DFT results

When trigonal ReMoS2Te2 [#156] is calculated with PET-OMat-S (machine-learned potential) (remark: doubtful: it includes the strain energy of another functional's geometry), the formation energy is -0.3 eV/atom.
When ScAlO3 [P4/mbm] is calculated with GGA-PBE, the bulk modulus is 198 GPa. Measurements on ScAlO3 (GdFeO3-type perovskite, Pnma) find a bulk modulus of 218 GPa (isothermal, from high-pressure compression).
We ran GGA-PBE on monoclinic Sc5AlN6 [#12] (remark: doubtful: it includes the strain energy of another functional's geometry) and found that its formation energy is -1.8 eV/atom.
When rhombohedral ordered Sc0.5In0.5N [#166] is calculated with GGA-PBEsol, the static dielectric constant is 43.
When HfZr2TiO8 [C222] (-3% biaxial strain in the (001) plane) is calculated with mBJ (remark: doubtful), the hole mass (harmonic mean over directions) is 3.106 m_e.
When trigonal titanium(IV) sulfide [#164] is calculated with DFT-LDA (remark: without LO-TO splitting), the highest zone-center phonon is 386 cm-1.
When trigonal ordered W0.75Mo0.25STe [#156] (+2% biaxial (0001) strain at constant perpendicular cell length) is calculated with rev-vdW-DF2, the mean in-plane stress, positive in tension is 3.889 GPa.
When wurtzite carborundum is calculated with GGA-PBEsol, the calculated band gap is 2.1 eV. Measurements on it find a band gap of 3.2 eV (2H).
We ran PET-OMat-S (machine-learned potential) on orthorhombic Ni3AgCu2Ge2 [#25] and found that its formation energy is 0.0 eV/atom.
When cubic ordered Si0.125Ge0.875 [#215] is calculated with GGA-PBEsol, the lattice constant a is 5.652 Å, the density is 4.934 g/cm³ and the mean distance to the nearest neighbour is 2.433 Å.
We ran DFT-LDA on tetragonal Ag2Cu2PI [#99] and found that its volume is 19 Å³/atom.
We ran r²SCAN on tetragonal Nb5Te4 [#87] and found that its volume is 22 Å³/atom. Experimentally, it has a volume of 21.63 Å³/atom (diffraction).
We ran HSE06@PBE on a sheet of W2MoTe2SSe3 (+1.5% biaxial strain in its plane) (remark: doubtful) and found that its electron affinity is 3.4 eV.
When B2 IrAl [Pm-3m] (at 1.5 GPa) is calculated with PET-OMat-S (machine-learned potential), the volume is 14 Å³/atom.
When hexagonal HfSc3 [#187] is calculated with DFT-LDA, the calculated band gap is 0.0 eV.
We ran SevenNet-l3i5 (machine-learned potential) on Mg2GeZnO4 [P4mm] (remark: without LO-TO splitting) and found that its highest zone-center phonon is 546 cm-1.
When rhombohedral CoNi3Sn4 [#146] is calculated with r²SCAN, the density of states at the Fermi level is 0.466 states/eV per atom.
When rhombohedral ordered In1.5Al0.5O3 [#146] is calculated with GGA-PBE (remark: doubtful: it includes the strain energy of another functional's geometry), the formation energy is -1.8 eV/atom.
We ran GGA-PBE on CuAl2-type CuIn2 (remark: doubtful) and found that its density of states within about 0.2 eV of the Fermi level is 0.399 states/eV per atom.
When tetragonal Co2NiSi6 [#139] (+2% biaxial (001) strain at constant perpendicular cell length) is calculated with GGA-PBEsol, the calculated band gap is 0.0 eV.
We ran AM05 on L12 Cu3Au [#221] and found that its elastic constant C44 is 94.34 GPa, its Poisson's ratio (Hill average) is 0.365, its longitudinal speed of sound in a polycrystal is 4.360 km/s, its transverse speed of sound in a polycrystal is 2.008 km/s and its elastic Debye temperature is 288.1 K. When it is measured, the C44 is 66.3 GPa (fcc, single crystal, ordered) and the Debye temperature is 285 K (calorimetric, low-temperature limit).
We ran GGA-PBEsol on orthorhombic YGa2N3 [#71] and found that its calculated smallest direct gap is 0.977 eV.
When Na3Li3Bi2 [P3m1] is calculated with PET-MAD-S 1.6 (machine-learned potential), the bulk modulus is 19 GPa.
We ran DFT-LDA on SnPbSeTe [R3m] (-1.2% uniaxial strain along [0001]) and found that its volume is 29 Å³/atom.
When HfZrTi2O8 [C222] (-3% uniaxial strain along [010]) is calculated with r²SCAN, the calculated smallest direct gap is 2.539 eV.
We ran PBE+U on trigonal Ni3ZnNb2O9 [#158] and found that its formation energy is -2.1 eV/atom.
We ran revPBE on monoclinic LuZrPtAu3 [#8] (at 8 GPa) and found that its calculated band gap is 0.0 eV.
We ran GGA-PBEsol on Hg2Mn3O8 [C2/m] and found that its mean distance from the Hg site to its 5 nearest neighbours is 2.326 Å.
We ran PBE0@PBE on a sheet of SnO2 and found that its calculated smallest direct gap is 5.622 eV.
We ran GGA-PBE on cubic tungstic oxide (remark: without LO-TO splitting) and found that its highest zone-center phonon is 561 cm-1.
When tetragonal MgLu2S4 [#122] is calculated with PBE+D3, the calculated band gap is 2.3 eV.
We ran GGA-PBEsol on Sr2HfRuO6 [P4/mmm] (remark: not the ground state; doubtful) and found that its largest spin moment on one atom is 0.651 μB.